- MgZnHf2O6 [No. 146]: LDA volume 11.1 Å³ per atom
- ZrPdTe2S2 [P2/m], on the lattice of PtPdTe2S2: r2SCAN mean distance to the nearest neighbour 2.578 Å, mean distance from the Zr site to its 6 nearest neighbours 2.764 Å
- Ti3CuAl2 [P2/m]: PBEsol lattice constant a 4.830 Å, lattice constant b 5.470 Å, lattice constant c 6.841 Å, density 4.798 g/cm³, mean distance to the nearest neighbour 2.718 Å, β of the conventional cell 90.46 °
- MnFeNi6 [No. 123], under biaxial strain of +2.4% in the (110) plane: PBE lattice constant a 3.577 Å, lattice constant c 7.282 Å, density 8.254 g/cm³, mean distance to the nearest neighbour 2.483 Å, shortest distance from Ni to its first shell of neighbours 2.483 Å, longest distance from Ni to its first shell of neighbours 2.576 Å
- GeSb2Te4, two-dimensional structure: HSE06 (remark: doubtful) electron affinity 4.53 eV
- Hg3ZnS2Se2 [P3m1]: Stillinger-Weber (force field) (remark: without LO-TO splitting) top optical phonon 412 cm⁻¹
- SiC [No. 8]: PBE mean distance from the C site to its 4 nearest neighbours 1.769 Å
- Hf2TiN3 [No. 71], biaxially strained by +1.6% in the (001) plane, cell otherwise fixed: PBE density of states within about 0.2 eV of the Fermi level 0.405 states/eV per atom, energy relative to the unstrained cell 10.66 meV/atom, mean in-plane stress, positive in tension 9.468 GPa
- LaIr3Si2 [P6/mmm], at 2.5 GPa: PBEsol density of states within about 0.2 eV of the Fermi level 0.248 states/eV per atom
- Ru2PS2Br [No. 4], under biaxial strain of +1.5% in the (001) plane: LDA (remark: doubtful: the average over energy may be far from the value at the Fermi level itself, and can even change the other way) density of states within about 0.4 eV of the Fermi level 0.221 states/eV per atom
- LiAg3O2 [Ibam], +2% biaxial strain in the (001) plane: PBE lattice constant a 6.186 Å, lattice constant b 10.21 Å, lattice constant c 5.663 Å, density 6.736 g/cm³, mean distance to the nearest neighbour 2.116 Å, shortest distance from O to its first shell of neighbours 2.074 Å [experimental value: LiAg3O2 (Ibam): a = 5.974, b = 9.945, c = 5.694 Å (diffraction, on the paper's own axes); unstrained LiAg3O2 (Ibam): density = 7.04 g/cm³]
- CuSnO3 [No. 148]: MACE-MPA-0 (machine-learned potential) (remark: not the ground state; without LO-TO splitting) top optical phonon 523 cm⁻¹
- ordered CdSe0.5Te0.5 [No. 187]: PW91 density of states within about 0.2 eV of the Fermi level 0.158 states/eV per atom, mean Fermi velocity 3.701 10⁵ m/s
- glaserite-type K3TmV2O8: PBE+U lattice constant a 5.971 Å, lattice constant c 7.662 Å [experimental value: a = 5.883, c = 7.609 Å (293 K, diffraction)]
- Li2BiAsF12 [No. 2]: SevenNet-l3i5 (machine-learned potential) volume 13.9 Å³ per atom
- Zn2NiO3 [No. 164]: optB88-vdW computed band gap 0.65 eV